First-principles data

HfVO4 in P4/mmm
functional: PET-OMat-S (machine-learned potential)
volume: 10.1 Å³/atom

hexagonal Li$_7$Mg in P$\bar{6}$m2
functional: DFT-r2SCAN
remark: doubtful: the k-mesh, or the interpolation on it, may be too coarse
volume: 20.8 Å³/atom

monoclinic ordered Ta$_{0.75}$Nb$_{0.25}$N in C2
functional: SevenNet-0 (machine-learned potential)
volume: 11.0 Å³/atom

Ti2SiGe in Pmma, +1.5% biaxial strain in the (100) plane
functional: PET-MAD-S 1.6 (machine-learned potential)
remark: doubtful: it relaxed to a cell whose proportions differ from the given one's by over 8%
volume: 17.2 Å³/atom

rock-salt zirconium carbide
functional: AM05
volume: 12.7 Å³/atom
measured: volume = 12.98 Å³/atom (298 K, diffraction)

Sn2CdTe3 in P-3m1
functional: DFT-PBE
volume: 31.2 Å³/atom

rhombohedral ScGaO$_3$ in R$\bar{3}$, ordering with R$\bar{3}$ symmetry, 38% of pairs unlike
functional: DFT-PBEsol
volume: 10.7 Å³/atom

hexagonal Tb$_2$Ni$_{12}$As$_7$ in P$\bar{6}$
functional: DFT-PBE
volume: 13.8 Å³/atom

TiTaNb2Co4 in Amm2, +1.6% uniaxial strain along [001]
functional: DFT-r2SCAN
volume: 13.7 Å³/atom

rhombohedral iron platinum (FePt) in R$\bar{3}$m, (10$\bar{1}$1)-layered antiferromagnetic order
functional: DFT-PBEsol
volume: 13.4 Å³/atom
measured: FePt (P4/mmm): volume = 13.70 Å³/atom (diffraction)

SnCdZnO3 in Imm2
functional: DFT-PBE
volume: 16.2 Å³/atom

monoclinic FeTaO$_2$Se$_2$ in P2/m, uniaxial [001] strain of -1.5%
functional: DFT-PBEsol
volume: 15.6 Å³/atom

trigonal InBSb$_2$ in P3m1, at 3 GPa
functional: DFT-PBEsol
volume: 24.0 Å³/atom

InSc3Al2N6 in P3m1
functional: SevenNet-0 (machine-learned potential)
volume: 13.5 Å³/atom

Co2Pt5NiSi8 in Cm, +2% uniaxial strain along [100]
functional: DFT-PBEsol
volume: 13.7 Å³/atom

rhombohedral magnesium germanium nitride (MgGeN$_2$) in R3m, +1.6% biaxial strain parallel to (0001)
functional: DFT-r2SCAN
volume: 12.2 Å³/atom

FeNiO2 in P4/mmm, -0.75% biaxial strain in the (001) plane
functional: DFT-PBEsol
volume: 9.2 Å³/atom

rhombohedral cesium strontium fluoride (CsSrF$_3$) in R$\bar{3}$c
functional: DFT-PBEsol
remark: doubtful
volume: 21.0 Å³/atom

Heusler MnNi$_2$Sb in Fm$\bar{3}$m
functional: DFT-PBEsol
volume: 13.3 Å³/atom
measured: volume = 13.50 Å³/atom (diffraction)

tetragonal LaGeAs in I$\bar{4}$m2
functional: MACE-MPA-0 (machine-learned potential)
volume: 24.3 Å³/atom

trigonal ordered CdSe$_{0.5}$Te$_{0.5}$ in P3m1, uniaxial [1$\bar{1}$00] strain of -3%
functional: PET-OMAD-S (machine-learned potential)
volume: 30.8 Å³/atom

orthorhombic AsTaO$_4$ in Cmmm, at 4.5 GPa
functional: DFT (LDA)
volume: 11.6 Å³/atom

monoclinic TiNbO$_4$ in P2$_1$
functional: DFT-PBE
volume: 11.7 Å³/atom

Li3In2 in R-3m
functional: DFT-r2SCAN
volume: 18.8 Å³/atom
measured: volume = 19.18 Å³/atom (diffraction)

Sr2ZrTiO6 in I4/m
functional: rigid-ion Morse (force field)
volume: 13.1 Å³/atom

SbAlPAs in P3m1
functional: DFT-PBE
volume: 27.8 Å³/atom

trigonal ordered CdS$_{0.25}$Se$_{0.25}$Te$_{0.5}$ in P3m1, uniaxial [0001] strain of -1%
functional: Stillinger-Weber (force field)
volume: 29.8 Å³/atom

rhombohedral Ti$_3$HfCN$_3$ in R3m
functional: GFN1-xTB (tight binding)
volume: 9.8 Å³/atom

tetragonal Ag$_2$InTaO$_5$ in P4mm, at 5 GPa
functional: PET-OMAD-S (machine-learned potential)
volume: 13.6 Å³/atom

orthorhombic Pd$_2$Cu in Cmcm, at 8 GPa
functional: DFT-PBE
volume: 13.7 Å³/atom

α-cesium chloride, +1% biaxial strain parallel to (111)
functional: revPBE+D3
volume: 39.2 Å³/atom
measured: unstrained CsCl (Pm-3m): volume = 35.04 Å³/atom (diffraction)

L12 NbRh$_3$
functional: RPBE
volume: 15.0 Å³/atom
measured: volume = 14.34 Å³/atom (diffraction)